Calculated properties

Calculations on a two-dimensional crystal of PtSn₂V₂Se₁₀ (Cm) (layer number N = 1) with DFT-HSE06 (remark: not the ground state) yield a calculated E_gap of 0.00 eV.
With DFT-HSE06, we obtain for Ta₅Mo₃ (C2/m) a calculated E_gap of 0.00 eV.
With WC, we obtain for the (101) face of BaCo₂N₂ (I4/mcm) (t_film = 10.0 Å) a calculated E_gap of 0.00 eV.
Calculations on the (100) face of Pd₅Se (C2/m) (t_film = 15.4 Å) with DFT-PBEsol yield a calculated E_gap of 0.00 eV.
Calculations on the (110) face of TaMo₈ (I4/mmm) (t_film = 13.3 Å) with HSE12s yield a calculated E_gap of 0.00 eV.
Calculations on the (100) face of MoNi₂Si₂ (P4/mbm) (t_film = 16.8 Å) with HISS yield a calculated E_gap of 0.00 eV.
With DFT-PBEsol, we obtain for TaNbO₅ (Cm) a calculated E_gap of 2.83 eV.
Calculations on the (001) face of MoNi₂ (I4/mmm) (t_film = 21.5 Å) with r²SCAN+rVV10 yield a calculated E_gap of 0.00 eV.
Calculations on BaTiPN (P4/nmm) with DFT-HSE06 yield a calculated E_gap of 0.00 eV.
With PBEsol+DMFT, we obtain for CuC₄N₆ (P4₂/mnm) a calculated E_gap of 2.25 eV.
With HSE06+D3, we obtain for a sheet of MgAu2F8 (C2/m) (1 layer) a calculated E_gap of 4.16 eV.
Calculations on Sc2CoRuC4 (P-4m2) with DFT-HSE06 yield a calculated E_gap of 0.00 eV.
With DFT-HSE06, we obtain for Mn₂Pd₃Ag₅Au (Cm) a calculated E_gap of 0.00 eV.
Calculations on K4Ba4Hg4Bi3Sb (P-43m) with DFT-HSE06 (remark: doubtful: the k-points may have missed a band edge, or a crossing of bands) yield a calculated E_gap of 1.15 eV.
With DFT-r2SCAN, we obtain for the (010) surface of LuBiO4 (C2/c) (5.5 Å film) a calculated E_gap of 1.38 eV.
With GW (G0W0@r²SCAN), we obtain for Sn2PtSe4S2 (C2/m) a calculated E_gap of 1.50 eV.
With DFT-HSE06, we obtain for the (010) face of SrAgBiSe₃ (P2₁/m) (t_film = 4.2 Å) a calculated E_gap of 2.46 eV.
With DFT-PBEsol, we obtain for the (110) surface of Sc2Zr3Ni2 (C2/m) (9.3 Å film) a calculated E_gap of 0.00 eV.
Calculations on the (100) face of SrCa₂Ga₂ (I4/mmm) (t_film = 9.7 Å) with vdW-DF yield a calculated E_gap of 0.00 eV.
Calculations on the (100) surface of γ-TeO2 (P212121) (10.7 Å film) with SG4 yield a calculated E_gap of 2.78 eV. In the lab, bulk TeO2 (α, P41212) shows an optical gap of 3.75 eV.
With HISS, we obtain for CaNiSi₂ (Cmcm) a calculated E_gap of 0.00 eV.
Calculations on In3Al2P5 (C2) with DFT-PBEsol yield a calculated E_gap of 1.52 eV. In experiments on In3Al2P5 (alloy, P63mc), the band gap is 2.23 eV (nanostructure, 300 K, photoluminescence).
Calculations on NbW4 (C2/m) with DFT-PBEsol yield a calculated E_gap of 0.00 eV.
Calculations on the (110) face of MnRh₂Ga (Fm-3m) (t_film = 8.4 Å) with HISS yield a calculated E_gap of 0.00 eV.
Calculations on PrAlH₆ (R-3m) with DFT-HSE06 yield a calculated E_gap of 3.33 eV.
With DFT-HSE06, we obtain for the (10-10) face of Zr₃Mn₃Ge₂Si (P-62m) (t_film = 17.0 Å) a calculated E_gap of 0.00 eV.
With DFT-HSE06, we obtain for Be4SO3 (Imma) a calculated E_gap of 5.53 eV.
With DFT-r2SCAN, we obtain for the (100) surface of VW8 (I4/mmm) (14.1 Å film) a calculated E_gap of 0.00 eV.
Calculations on the (10-10) face of Mn₂Rh₃Sb (P-3m1) (t_film = 11.3 Å) with HSEsol yield a calculated E_gap of 0.00 eV.
Calculations on SrAgCu₂Sb₂ (P-3m1) with DFT-HSE06 yield a calculated E_gap of 0.00 eV.
Calculations on the (10-10) face of kotulskite (PdTe) (t_film = 7.2 Å) with DFT-HSE06 yield a calculated E_gap of 0.00 eV. Experiment gives bulk PdTe (P63/mmc) a band gap of 0 eV (a metal, no gap).
With HSE06+D3(BJ), we obtain for a sheet of Hf2Zr3Se7Te3 (Cm) (1 layer) a calculated E_gap of 0.44 eV.